At the PBEsol+DMFT level, tetragonal ZrRhAl5 in No. 123 shows a largest lasting magnetic moment of any d shell in the paramagnetic regime of 0.000 μ_B, a maximum instantaneous local moment of a d shell of 1.075 μ_B and a quasiparticle mass renormalisation of 1.007.

According to MEAM (force field), tetragonal Pd7Al in No. 139 ((001) biaxial strain, ε = -0.8%) has a strain energy per atom of 0.864 meV/atom and a ⟨σ∥⟩ (tension positive) of -1.128 GPa.

According to vdW-DF2, hexagonal LiI in No. 194 has a V/N of 29.0 A^3/atom. In the lab, LiI (Fm-3m) shows a volume of 27.00 Å³/atom (diffraction).

According to r2SCAN, triclinic NaAgTa2N4 in No. 1 (P = 8 GPa) has a longest Na–neighbour distance in the first coordination sphere of 2.327 Å and a (V − V0)/V0 of -6.787 %.

At the PBEsol level, tetragonal CaAgAsS4 in No. 82 (remark: doubtful: two programs disagree under PBEsol) shows a CBM effective mass of 6.63 m₀.

At the HSE06 level, hexagonal SrHgAs in No. 187 (in the SrAuAs lattice) shows a computed band gap Eg of 0.00 eV.

According to vdW-DF3-opt2, orthorhombic HfWTi2Si4 in No. 25 has a V/N of 15.5 A^3/atom.

According to r2SCAN, tetragonal Li10Zn4O9 in No. 137 has a V/N of 9.4 A^3/atom.

According to HSE06, Sn4H8N2S2 in C2/c (remark: doubtful: it includes the strain energy of another functional's geometry) has an E_f of 0.25 eV/atom.

According to PBEsol, cubic perovskite BaBiO3 (P = 8 GPa) has an electronic density of states near the Fermi level (within about 0.2 eV) of 0.151 states/eV per atom.

At the r2SCAN level, rhombohedral Sr6MoW3O18 in No. 146 shows an E_f of -2.86 eV/atom.

According to SCAN+rVV10, monoclinic ordered HfTe0.25Se0.75 in No. 5 has a computed band gap Eg of 0.00 eV.

According to PET-OMAD-S (machine-learned potential), monoclinic B6As5Sb in No. 8 has a B0 of 127 GPa.

According to r2SCAN+rVV10, trigonal Fe5Si in No. 164 ((0001) biaxial strain, ε = -1%) has a computed band gap Eg of 0.00 eV.

According to PBEsol, orthorhombic Co4Ni5Pt in No. 38 has a longest Pt–neighbour distance in the first coordination sphere of 2.574 Å.

According to r2SCAN+rVV10, trigonal Pt2NiIrAl6 in No. 156 has a V/N of 15.2 A^3/atom.